Simulation summary

SnSi$_2$ (Imm2, orthorhombic) by hybrid DFT (HSE06) -> calculated smallest direct gap 1.266 eV
TiAuCu$_2$ (P4/mmm, tetragonal), -1% biaxial strain in the (001) plane by MACE-MPA-0 (machine-learned potential) -> volume per atom 14.6 Å3/atom
LaAlO$_3$ (Imma, orthorhombic) by PBE+D3 -> calculated band-gap energy 3.66 eV; vs expt.: LaAlO3 (amorphous): band gap 5.6 eV
ordered Mo$_{0.25}$W$_{0.75}$ (Fm-3m, cubic), +2% biaxial strain in the (001) plane by TPSS (remark: doubtful: the k-mesh, or the interpolation on it, may be too coarse) -> near-Fermi-level density of states (DOS, window half-width ≈ 0.2 eV) 0.511 states/eV per atom, mean magnitude of the group velocity on the Fermi surface 5.523 10⁵ m/s
Sr$_2$ZrSnO$_6$ (P4/m, tetragonal) by MACE-MPA-0+D3(BJ) (machine-learned potential) -> C44 83.63 GPa
C40 TaGe$_2$, +0.75% biaxial strain in the (0001) plane by DFT (PBEsol) -> volume per atom 16.0 Å3/atom; vs expt.: unstrained TaGe2 (P6222): volume 15.79 Å³/atom (diffraction)
21R-SiC by DFT (PBE) (remark: doubtful: it includes the strain energy of another functional's geometry) -> formation energy from the elements -0.23 eV per atom; vs expt.: SiC (phase not stated): formation enthalpy -65.3 kJ/mol (298 K, marked uncertain)
HfSn$_3$O$_8$ (P-42m, tetragonal) by DFT (r2SCAN) -> frequency of the lowest Γ-point optical mode (negative values denote imaginary frequencies) -166.5 1/cm, direction-averaged optical dielectric constant 4.676, polarization-averaged long-wavelength refractive index 2.163
CoNiCu (P3m1, trigonal), -3% uniaxial strain along [1-100] by DFT (PBEsol) -> magnetization M 0.73 Bohr magnetons per atom
Ni2H (R-3m), -0.5% uniaxial strain along [0001] by DFT (PBE) -> mean lateral strain ε$_{lat}$ 0.152 %
ScAl3N4 (P3m1) by GW (G0W0 from PBE) -> calculated band-gap energy 4.45 eV
Mn$_6$Pt$_5$Cu (Pmmm, orthorhombic), -1.6% biaxial strain in the (010) plane by MACE-MPA-0 (machine-learned potential) -> energy difference ΔE with respect to the unstrained lattice 2.994 meV/atom, direction-averaged in-plane stress σ$_{ip}$ (positive for tension) -2.057 GPa
Mg$_2$ScBiO$_6$ (P4/mmm, tetragonal) by MACE-MPA-0 (machine-learned potential) -> volume per atom 13.8 Å3/atom
ordered Zr$_{0.25}$Ti$_{0.75}$O$_2$ (C222, orthorhombic), +1.6% biaxial strain in the (010) plane by GFN1-xTB (tight binding) -> volume per atom 10.9 Å3/atom
Zn2Hg2SeTe3 (Pmm2) by SevenNet-0 (machine-learned potential) -> B$_0$ 41 GPa
Ti$_8$C$_5$ (R-3m, rhombohedral), +0.75% uniaxial strain along [0001] by DFT (PBE) -> volume per atom 12.5 Å3/atom